First-principles data

Within PBEsol, intermetallic CoAgAl₂ (P4/mmm) (-3% biaxial strain in (001), no Poisson relaxation) is found to have a net magnetic moment of 0.10 μB per atom. the potassium tantalum niobium selenide K₆TaNbSe₈ (R3) was studied in r2SCAN, where its volume equals 32.6 Å³ per atom. Within PBEsol, the yttrium scandium indium nitride YSc₂InN₄ (I4/mmm) is found to have a shear modulus (Hill average) of 122.2 GPa, a Young's modulus (Hill average) of 301.7 GPa, an elastic constant C11 of 342.1 GPa, an elastic constant C12 of 100.2 GPa and an elastic constant C13 of 120.2 GPa. In experiments on Sn (I41/amd), the volume is 27.05 Å³/atom (diffraction). Sn (Ia-3) was studied in LAK, where its volume equals 35.2 Å³ per atom. HfMoCN (P3m1) was studied in rev-vdW-DF2, where its density of states within about 0.2 eV of the Fermi level equals 0.826 states/eV per atom and its mean Fermi velocity equals 2.792 10⁵ m/s. Experiment gives ZnS (P63mc) a hole mass of 0.49 m_e (in the basal plane, top). wurtzite ZnS (P63mc) was studied in PBEsol+D3, where its hole mass (harmonic mean over directions) equals 0.445 m_e. CsLaP2O7 (P4/mmm) was studied in r2SCAN, where its density equals 5.440 g/cm³, its mean distance to the nearest neighbour equals 1.896 Å, its lattice constant a equals 3.389 Å, its lattice constant c equals 11.84 Å and its mean distance from the P site to its 5 nearest neighbours equals 1.715 Å. In the lab, unstrained TiO2 (rutile, P42/mnm) shows a band gap of 3.05 eV. rutile TiO₂ (P4₂/mnm) (-3% (110) biaxial strain) was studied in GW (G₀W₀@PBE), where its theoretical band gap equals 3.37 eV.